According to HSE06@PBE, the tungsten molybdenum selenide WMoSe4 [P-6m2, No. 187] (under +3% of biaxial strain in the (0001) plane) has a computed widest gap near the Fermi level of 1.069 eV and a computed gap between filled and empty levels of 1.069 eV. Measurements on Mo0.5W0.5Se2 (monolayer, P63/mmc) find an optical gap of 1.57 eV (monolayer, 300 K, photoluminescence).

According to GGA-PBE, InGaAsSb(11-20) [P3m1, No. 156] (6.5 Å film) has an ionization energy of 4.92 eV.

At the HSE level, a nanosheet of antimony tritelluride shows an ionization energy of 5.41 eV.

According to r²SCAN0, a neutral O monovacancy (V_O) in KO3Br [R3m, No. 160] (45-atom cell) has a computed widest gap near the Fermi level of 5.120 eV and a computed gap between filled and empty levels of 5.120 eV.

According to GGA-PBEsol, millerite (nickel monosulfide) has a density of states within about 0.4 eV of the Fermi level of 0.504 states/eV per atom.

At the PET-OMat-S (machine-learned potential) level, FeCoNi2 intermetallic [Pmmm, No. 47] shows a lowest optical phonon at the zone centre (negative if imaginary) of 138.4 cm⁻¹.

According to HSE03, a nanosheet of arsenic(III) selenide [C2/m, No. 12] (4 layers) (remark: doubtful: the step to a band edge, which was taken from another method's bands, may not hold here) has a computed band gap of 0.93 eV. Experiment gives As2Se3 (P21/c) a band gap of 1.99 eV (an indirect gap, at 10 K, by electroabsorption, on a single crystal).

According to GGA-PBE, titanium orthosilicate(100) [Cmmm, No. 65] (6.2 Å film) has an ionization energy of 7.78 eV.

At the GGA-PBEsol level, C54-titanium disilicide(001) (4.2 Å film) (remark: doubtful: it includes the strain energy of another functional's geometry) shows a surface energy of 2.08 J/m2.

At the GGA-PBEsol level, the magnesium cadmium zinc selenide Mg3Cd2ZnSe6 [Cm, No. 8] shows a lattice constant a of 15.52 Å, a lattice constant b of 4.198 Å, a lattice constant c of 9.987 Å and a β of the conventional cell of 105.3 °.

At the PET-OMat-S (machine-learned potential) level, Ga4AlP2As3 [R3m, No. 160] shows a shear modulus (Hill average) of 41.98 GPa, a Young's modulus (Hill average) of 104.1 GPa, an elastic constant C11 of 129.3 GPa, an elastic constant C12 of 39.18 GPa, an elastic constant C13 of 30.54 GPa and an elastic constant C33 of 139.4 GPa.

At the GGA-PBEsol level, BaSn [Cmcm] shows a density of states within about 0.2 eV of the Fermi level of 0.417 states/eV per atom and a mean Fermi velocity of 3.455 10⁵ m/s.

According to r²SCAN+rVV10, TiSnSe2Te2 [Pm] (remark: doubtful) has a density of states within about 0.2 eV of the Fermi level of 0.255 states/eV per atom.

At the LAK level, a neutral Y-on-Ta antisite (site 2 of 2) in LaYTa2O8 [C2] (24-atom cell, from the pure elements) (remark: doubtful: it includes the strain energy of another functional's geometry) shows a defect formation energy of 4.91 eV.

According to PET-OMat-S (machine-learned potential), a neutral Te vacancy (site 4 of 5) in Mo4S2SeTe5 [Pm] (24-atom cell, from the pure elements) (remark: doubtful: it includes the strain energy of another functional's geometry) has a defect formation energy of 2.16 eV.

According to MACE-MPA-0 (machine-learned potential), galena (lead sulphide) [Fm-3m, No. 225] has a bulk modulus of 50 GPa. As measured, it has a bulk modulus of 52.88 GPa (galena, 298 K).